First-principles data

Compound; Space group; System; Theory; Result; experiment
CaC2-I; I4/mmm; +3% uniaxial strain along [110]; r2SCAN; "cell parameter a 3.921 Å; c 6.394 Å; density ρ 2.167 g/cm³; average nearest-neighbour interatomic distance 1.693 Å; minimum first-shell distance around C 1.254 Å; largest C–ligand distance in the first coordination shell 1.254 Å"; unstrained CaC2 (I4/mmm): a = 3.89, c = 6.38 Å, density = 2.222 g/cm³
inverse perovskite Ba3PbO; -; -; PBEsol; "cell parameter a 5.411 Å; density ρ 6.658 g/cm³; average nearest-neighbour interatomic distance 2.930 Å"; a = 5.459 Å (diffraction)
Sc2AlN3; I4/mmm; -; PBEsol; "cell parameter a 3.098 Å; c 12.97 Å; density ρ 4.238 g/cm³; average nearest-neighbour interatomic distance 2.092 Å"; -
Ta3NbC4; Cmmm; -; PBEsol; "cell parameter a 6.287 Å; unit cell dimension b 8.875 Å; c 3.143 Å; density ρ 12.95 g/cm³; average nearest-neighbour interatomic distance 2.214 Å"; -
fluorite-type lanthanum dihydride; Fm-3m; under 5 GPa pressure; PBEsol; "cell parameter a 5.473 Å; density ρ 5.711 g/cm³; average nearest-neighbour interatomic distance 2.370 Å; minimum first-shell distance around H 2.370 Å; largest H–ligand distance in the first coordination shell 2.370 Å; volume strain ε_V -6.428 %"; "LaH2 (fcc, Fm-3m) at ambient pressure: density = 5.14 g/cm³; LaH2 (β (fluorite), Fm-3m) at ambient pressure: a = 5.67 Å (300 K)"
NaCl-type tin monoarsenide; -; under 3 GPa pressure; PBEsol; "cell parameter a 5.641 Å; density ρ 7.164 g/cm³; average nearest-neighbour interatomic distance 2.821 Å; minimum first-shell distance around Sn 2.821 Å; largest Sn–ligand distance in the first coordination shell 2.821 Å; volume strain ε_V -3.680 %"; SnAs (rock salt, Fm-3m) at ambient pressure: a = 5.725 Å
carbon (C); R-3m; under 3 GPa pressure; rev-vdW-DF2; "cell parameter a 2.458 Å; c 19.35 Å; density ρ 2.363 g/cm³; average nearest-neighbour interatomic distance 1.419 Å; minimum first-shell distance around C 1.419 Å; largest C–ligand distance in the first coordination shell 1.419 Å"; C (phase not stated) at ambient pressure: density = 3.5 g/cm³ (293 K, higher of two allotrope values)
α-hafnium metal; -; -; PBEsol; "cell parameter a 3.156 Å; c 4.993 Å; density ρ 13.76 g/cm³; average nearest-neighbour interatomic distance 3.091 Å; minimum first-shell distance around Hf 3.091 Å; largest Hf–ligand distance in the first coordination shell 3.156 Å"; a = 3.195, c = 5.051 Å (hcp), density = 13.1 g/cm³ (α, 300 K)
rock-salt SnTe; Fm-3m; -; PBEsol; "cell parameter a 6.286 Å; density ρ 6.586 g/cm³; average nearest-neighbour interatomic distance 3.143 Å; minimum first-shell distance around Sn 3.143 Å; largest Sn–ligand distance in the first coordination shell 3.143 Å"; a = 6.298 Å (cubic), density = 6.44 g/cm³ (rock salt, 300 K)
titanium diantimonide (TiSb2); I4/mcm; -; PBEsol; "cell parameter a 6.638 Å; c 5.707 Å; density ρ 7.696 g/cm³; average nearest-neighbour interatomic distance 2.865 Å"; a = 6.654, c = 5.806 Å (C16)
L10 titanium monoaluminide; -; under 2 GPa pressure; PBEsol; "cell parameter a 2.780 Å; c 4.017 Å; density ρ 4.005 g/cm³; average nearest-neighbour interatomic distance 2.780 Å; minimum first-shell distance around Al 2.780 Å; largest Al–ligand distance in the first coordination shell 2.810 Å"; "TiAl (tetragonal P4/mmm): a = 2.831, c = 4.067 Å (phase in multiphase Ta-doped Ti-Al alloy, XRD Rietveld refinement); TiAl (γ, P4/mmm) at ambient pressure: density = 3.83 g/cm³"
AlBPSb; P3m1; under 12 GPa pressure; PBEsol; "cell parameter a 3.614 Å; c 6.151 Å; density ρ 4.546 g/cm³; average nearest-neighbour interatomic distance 2.088 Å; minimum first-shell distance around P 1.931 Å; largest P–ligand distance in the first coordination shell 1.931 Å"; -
α-ditantalum carbide; P-3m1; under 6 GPa pressure; PBEsol; "cell parameter a 3.073 Å; c 4.888 Å; density ρ 15.53 g/cm³; average nearest-neighbour interatomic distance 2.166 Å; minimum first-shell distance around Ta 2.166 Å; largest Ta–ligand distance in the first coordination shell 2.166 Å"; "Ta2C (Mo2C type, pseudohexagonal, P-3m1) at ambient pressure: a = 3.104, c = 4.941 Å; Ta2C (P-3m1) at ambient pressure: density = 15.1 g/cm³ (298 K)"
YScIn2N4; P4mm; -; r2SCAN; "cell parameter a 3.339 Å; c 9.278 Å; density ρ 6.733 g/cm³; average nearest-neighbour interatomic distance 2.271 Å"; -
GaBP2; R3m; -; PBE+D3(BJ); "cell parameter a 3.506 Å; c 17.61 Å; density ρ 3.786 g/cm³; average nearest-neighbour interatomic distance 2.067 Å; minimum first-shell distance around B 1.952 Å; largest B–ligand distance in the first coordination shell 2.111 Å"; -
2H-SnS2; P-3m1; +1% biaxial strain in the (0001) plane; PBE+D3(BJ); "cell parameter a 3.710 Å; c 5.737 Å; density ρ 4.441 g/cm³; average nearest-neighbour interatomic distance 2.596 Å; minimum first-shell distance around S 2.596 Å; largest S–ligand distance in the first coordination shell 2.596 Å"; "unstrained SnS2 (hexagonal, P-3m1): density = 4.5 g/cm³; unstrained SnS2 (trigonal, P-3m1): a = 3.64, c = 5.87 Å"
wurtzite aluminium nitride; P63mc; -; PBEsol; "cell parameter a 3.113 Å; c 4.982 Å; density ρ 3.256 g/cm³; average nearest-neighbour interatomic distance 1.891 Å; minimum first-shell distance around N 1.891 Å; largest N–ligand distance in the first coordination shell 1.903 Å"; a = 3.114, c = 4.986 Å (2H), density = 3.26 g/cm³ (hexagonal, theoretical)
CdZnTe2; R3m; -; PBEsol; "cell parameter a 4.433 Å; c 21.87 Å; density ρ 5.796 g/cm³; average nearest-neighbour interatomic distance 2.677 Å"; -
GaAl2N3; P-3m1; -; PBEsol; "cell parameter a 2.903 Å; c 7.116 Å; density ρ 5.296 g/cm³; average nearest-neighbour interatomic distance 2.042 Å"; -
fcc copper; -; -; PBEsol; "cell parameter a 3.568 Å; density ρ 9.290 g/cm³; average nearest-neighbour interatomic distance 2.523 Å; average nearest-neighbor distance around Cu (CN = 12) 2.523 Å"; a = 3.6 Å, density = 8960 kg/m³ (at STP)
zinc-blende carborundum; -; +3% [111] uniaxial strain; PBEsol; "cell parameter a 4.393 Å; density ρ 3.144 g/cm³; average nearest-neighbour interatomic distance 1.893 Å; minimum first-shell distance around Si 1.893 Å; largest Si–ligand distance in the first coordination shell 1.929 Å; average transverse strain -0.254 %"; "unstrained SiC (β (sphalerite), F-43m): a = 4.348 Å (298 K); unstrained SiC (β, F-43m): density = 3.16 g/cm³"
TiW2CN2; P-6m2; -; PBEsol; "cell parameter a 2.866 Å; c 8.368 Å; density ρ 12.71 g/cm³; average nearest-neighbour interatomic distance 2.153 Å"; -
TiSiC2; P3m1; +2.25% [11-20] uniaxial strain; r2SCAN; "cell parameter a 3.245 Å; c 5.090 Å; density ρ 3.530 g/cm³; average nearest-neighbour interatomic distance 1.914 Å; minimum first-shell distance around Ti 1.972 Å; largest Ti–ligand distance in the first coordination shell 2.117 Å"; -
ScAlN2; P4/nmm; +2.4% (001) biaxial strain; r2SCAN; "cell parameter a 3.155 Å; c 8.317 Å; density ρ 4.009 g/cm³; average nearest-neighbour interatomic distance 1.979 Å; minimum first-shell distance around Sc 2.103 Å; largest Sc–ligand distance in the first coordination shell 2.303 Å"; -